HISS gives BaCdAg₂Zn [No. 22] a bulk modulus of 38 GPa.
r2SCAN predicts that RbBiIn2I6 [R3] has a lowest optical phonon at the zone centre (negative if imaginary) of 22.26 cm⁻¹.
HSE06 gives InAl₂NP₂ [No. 8] a calculated smallest direct gap of 0.834 eV, a shear modulus (Hill average) of 55.44 GPa, a Young's modulus (Hill average) of 141.2 GPa, a Poisson's ratio (Hill average) of 0.274, a Vickers hardness (empirical estimate) of 8.372 GPa and a longitudinal speed of sound in a polycrystal of 6.865 km/s.
LDA gives Al₂Te₃Se₂ [No. 8] a highest zone-centre vibration of the computed cell of 362.2 cm⁻¹ and an energy of mixing from Al2Se5 and Al2Te5 in the I4/m structure of 61.53 meV/atom.
SCAN+rVV10 gives InAl₃P₃As [No. 160] a formation energy of -0.6 eV/atom.
HSE06 gives HfTaNb [No. 74] (remark: without LO-TO splitting) a highest zone-center phonon of 254 cm-1.
r2SCAN+D3(BJ)-ATM gives Ba2LaSbO6 [C2/m] (on the lattice of Ba2LaBiO6) a lowest optical phonon at the zone centre (negative if imaginary) of 35.68 cm⁻¹, a mean electronic relative permittivity of 4.009 and a long-wavelength refractive index (mean over directions) of 2.002.
r2SCAN+D4 gives SbI3Br2Cl6 [P-1] (at 3 GPa) a calculated smallest direct gap of 1.189 eV.
SevenNet-l3i5 (machine-learned potential) predicts that ZnCuSi [No. 216] has a volume of 15 Å³/atom.
rVV10 gives NbTe₂Br₂ [No. 2] (biaxially strained by +3% in the (001) plane) (remark: without LO-TO splitting) a highest zone-center phonon of 243 cm-1.
r2SCANh predicts that Pb₂Sn₂HgTe₅ [No. 8] has a volume of 34 Å³/atom.
PBEsol predicts that CsVOBrCl₃ [No. 1] (biaxially strained by -2% in the (100) plane) (remark: doubtful) has a static dielectric constant of 8.
Measurements on unstrained CuSiO3 (R-3) find a volume of 15.50 Å³/atom (diffraction). SevenNet-0+D3(BJ) (machine-learned potential) predicts that CuSiO3 [Pmma] (+0.5% biaxial strain in the (001) plane) (remark: not the ground state) has a volume of 11 Å³/atom.
When CdIn2Se4 (α) is measured, the band gap is 1.61 eV (83 K, indirect, unpolarized, photoconductivity). r2SCAN gives cadmium indium selenide [No. 121] a calculated band gap of 1.2 eV.
PET-MAD-S 1.6 (machine-learned potential) predicts that BaVN₃ [No. 63] (at p = 16 GPa) (remark: without LO-TO splitting) has a highest zone-center phonon of 1260 cm-1.
PET-MAD-S 1.6 (machine-learned potential) gives Sr₄S₃O [No. 12] a lowest optical phonon at the zone centre (negative if imaginary) of 37.19 cm⁻¹.
PET-OMat-S (machine-learned potential) gives SrZn3Al [I4mm] (remark: without LO-TO splitting) a highest zone-center phonon of 246 cm-1.
PBEsol predicts that Sc3PTe2 [I4/mmm] has a bulk modulus of 71 GPa.
PBEsol gives ordered Mg₀.₄Zn₀.₆O [No. 8] (remark: without LO-TO splitting) a highest zone-center phonon of 575 cm-1.
HSE06 gives MgInBr2Cl [P4/mmm] an electron effective mass of 0.32 m_e.
PBEsol predicts that Ca₂ZnO₃ [No. 12] has a formation energy of -2.4 eV/atom.
r2SCAN+D3(BJ) gives LiScBr₄ [No. 10] a lowest optical phonon at the zone centre (negative if imaginary) of 69.37 cm⁻¹.
r2SCAN+D3(BJ) predicts that MgZn₂Hg₃Se₄Te₂ [No. 8] has a hole mass (harmonic mean over directions) of 0.201 m_e and an energy of mixing from MgZn5Se4Te2 and MgHg5Se4Te2 in the P31m structure of -1.797 meV/atom.
PBEsol predicts that SrScZn₄ [No. 47] (remark: without LO-TO splitting) has a highest zone-center phonon of 219 cm-1.